Calculated properties

formula & symmetry & system & method & remark & result & lab value \\
\hline
Ni2CuAl & Fm-3m, no. 225 & - & r2SCAN & - & formation energy per atom -0.36 eV per atom & Ni2CuAl (alloy, Pm-3m): formation enthalpy -155.6 kJ/mol (high-temperature direct reaction calorimetry) \\
Y3Si2 & P4/mbm & - & HSE06 & - & formation energy per atom -0.81 eV per atom & - \\
YCuSe2 & R-3m, no. 166 & - & DD-RSH-CAM & - & computed bandgap 3.25 eV & - \\
Tl2AsF5 & I4mm, no. 107 & - & HSE06 & - & theoretical density 5.723 g/cm^3; average distance from each atom to its closest neighbor 2.137 Å; unit cell dimension a 6.460 Å; unit cell dimension c 8.047 Å; mean Tl-site bond distance (CN = 10) 3.104 Å & - \\
WRu4Al3 & I4/mmm, no. 139 & uniaxial strain ∥ [100]: -1.5% & MS-PBEl & - & computed bandgap 0.00 eV & - \\
BaAgGa3 & I4mm, no. 107 & (001) biaxial strain, ε = +2.4% & PBEsol & without LO-TO splitting & highest-frequency Γ mode without LO–TO splitting 168 1/cm & - \\
molybdenum(IV) selenide & P-6m2, no. 187 & - & HSE06 & - & computed bandgap 1.82 eV & MoSe2 (P-6m2): optical gap 1.64 eV (film, 1 layer, 12 K, micro-photoluminescence) \\
NaHgSbSe4 & I-4, no. 82 & - & HSE06 & without LO-TO splitting & highest-frequency Γ mode without LO–TO splitting 260 1/cm & - \\
Dy2ScInO & P4/mmm & - & WC & doubtful & DOS near EF (about ±0.2 eV) 6.188 states/eV per atom & - \\
ScInGaAl3P6 & P3, no. 143 & - & HSE06 & - & polycrystalline longitudinal sound velocity 6.400 km/s; isotropic aggregate VS 3.321 km/s; θD from the mean sound velocity 393.5 K & - \\
Ti2TaAl3 & Cmmm, no. 65 & - & optB88-vdW & - & lowest q = 0 optical phonon frequency ν_opt (minus sign if imaginary) 180.2 1/cm & - \\
TiV2SiC4 & P3m1, no. 156 & - & r2SCAN & - & volume 11.5 Å³ per atom & - \\
BaSnS2 & Pm & - & r2SCAN & without LO-TO splitting & highest-frequency Γ mode without LO–TO splitting 297 1/cm & - \\
TaTiPd2 & P4mm, no. 99 & - & PBEsol & without LO-TO splitting & highest-frequency Γ mode without LO–TO splitting 267 1/cm & - \\
Li2HgI4 & I-42m, no. 121 & under 0.5 GPa pressure & PBEsol & without LO-TO splitting & highest-frequency Γ mode without LO–TO splitting 315 1/cm & - \\
Rh5Cu & P4/mmm & at 12 GPa & PBEsol & - & lowest q = 0 optical phonon frequency ν_opt (minus sign if imaginary) 103.2 1/cm & - \\
Cs2TeN2 & R-3m, no. 166 & - & PET-MAD-S 1.6+D3(BJ) (machine-learned potential) & - & lowest q = 0 optical phonon frequency ν_opt (minus sign if imaginary) 59.33 1/cm & - \\
Na2CdGeSe3S & Cm & - & r2SCAN & - & computed bandgap 1.99 eV & - \\
In2Al2PSb2As & Pmm2, no. 25 & - & MACE-MPA-0 (machine-learned potential) & - & formation energy per atom -0.23 eV per atom & - \\
orthorhombic potassium metaniobate & - & (001) biaxial strain, ε = -1.2% & r2SCAN & without LO-TO splitting & highest-frequency Γ mode without LO–TO splitting 621 1/cm & unstrained KNbO3 (orthorhombic perovskite, Amm2): highest zone-centre phonon 600 cm⁻¹ (ceramic, 300 K, Raman) \\
MgYAu2 & Fm-3m & - & LDA & - & DOS near EF (about ±0.2 eV) 0.522 states/eV per atom; mean carrier speed at the Fermi energy 7.329 10⁵ m/s; arithmetic mean of the Voigt and Reuss shear moduli 20.55 GPa; E_VRH 57.87 GPa; elastic tensor component C11 133.8 GPa; elastic tensor component C12 89.93 GPa & - \\
Hg3Ga3Te2SeI3 & P31m, no. 157 & - & r²SCAN+D3(BJ) & - & CBM effective mass 0.14 m₀ & - \\
KNaAu2S2 & Amm2, no. 38 & - & vdW-DF & - & formation energy per atom -0.85 eV per atom & - \\
perovskite lanthanum lutetium oxide & - & (001) biaxial strain, ε = +2% & r2SCAN & - & unit cell dimension a 6.129 Å; cell length b 8.540 Å; unit cell dimension c 5.718 Å; theoretical density 8.031 g/cm^3; average distance from each atom to its closest neighbor 2.249 Å; minimum first-shell distance around Lu 2.204 Å & - \\
IrPdSi & F-43m, no. 216 & - & RPA@r²SCAN & - & formation energy per atom -0.53 eV per atom & - \\
LaAg2GeSi & I4mm & - & r2SCAN & - & formation energy per atom -0.50 eV per atom & - \\
HfSi4C5 & Cm, no. 8 & - & HISS+SOC & - & computed bandgap 0.00 eV & - \\
PbSn3Te2Se2 & Cmmm & - & r2SCAN & - & theoretical density 6.635 g/cm^3; average distance from each atom to its closest neighbor 3.106 Å; unit cell dimension a 8.846 Å; cell length b 12.48 Å; unit cell dimension c 4.426 Å; average distance from Te to its 6 nearest neighbors 3.126 Å & - \\
V2MoIr & P4/mmm, no. 123 & - & WC & doubtful: it includes the strain energy of another functional's geometry & formation energy per atom -0.31 eV per atom & - \\
PdNi2Tl & P4/mmm, no. 123 & - & HSE03 & doubtful; without LO-TO splitting & highest-frequency Γ mode without LO–TO splitting 183 1/cm & - \\
AcSCl & F-43m, no. 216 & - & BLYP+SOC & - & volume 31.0 Å³ per atom & - \\
Ti2Mo & Cmcm, no. 63 & - & PBEsol & - & volume 15.9 Å³ per atom & - \\